ordered Ba0.5Sr0.5HfO3 (Imm2), +1.12% shear deformation between [100] and [010]; HSE06@PBE; calculated lowest direct bandgap: 5.656 eV
potassium titanium oxide K2TiO3 (Immm); MACE-MPA-0 (machine-learned potential); minimum optical phonon frequency ω_min at the Γ point (imaginary modes negative): -495.2 cm^-1
lithium carbide LiC (Immm), (010) plane strained biaxially by +1%; DFT (PBEsol); lattice parameter a: 3.609 Å; b lattice parameter: 4.801 Å; unit-cell parameter c: 5.359 Å; ρ: 1.356 g/cm^3; average nearest-neighbor distance: 1.722 Å; shortest C–neighbor distance in the first coordination shell: 1.259 Å [experiment: LiC (Immm): a = 3.656, b = 4.834, c = 5.442 Å (single crystal, powder X-ray diffraction, on the paper's own axes); unstrained LiC (orthorhombic, Immm): density = 1.31 g/cm³ (X-ray)]
Ge2 Mg1 N4 Sn1 (Cm), at 20 GPa; DFT (PBEsol) (remark: doubtful); directionally averaged hole effective mass (harmonic mean): 0.666 m_0
β-CrPO4; DFT-LDA (remark: not the ground state); cell volume per atom: 9.9 Å3/atom [experiment: CrPO4 (Imma): volume = 11.74 Å³/atom (diffraction)]
yttrium nickel silicide YNiSi3 (Cmmm); DFT (PBEsol); cell volume per atom: 16.0 Å3/atom [experiment: YNiSi3 (Amm2): volume = 16.59 Å³/atom (diffraction)]
Pt3Ni intermetallic (Pm-3m), keeping the Fe3Ni lattice; DFT (PBE); average nearest-neighbor distance: 2.542 Å; Pt-site bond length averaged over the 12 nearest neighbours: 2.542 Å
ordered In0.25Ga0.75N (Pc); DFT (PBE); cell volume per atom: 12.8 Å3/atom
PtCu5Al6 intermetallic (Pmmm); DFT (r2SCAN); ρ: 7.061 g/cm^3; average nearest-neighbor distance: 2.575 Å; Pt-site bond length averaged over the 14 nearest neighbours: 2.780 Å
CrOCl, sheet; PBE+U; ionization energy: 6.70 eV
perovskite LaYO3, Pnma starting geometry; HSE06@PBE; calculated Eg: 7.20 eV
rock-salt TlBr (Fm-3m), uniaxial strain ε = +2.4% along [001]; PET-OMAD-S (machine-learned potential); cell volume per atom: 35.9 Å3/atom [experiment: unstrained TlBr (Pm-3m): volume = 31.52 Å³/atom (diffraction)]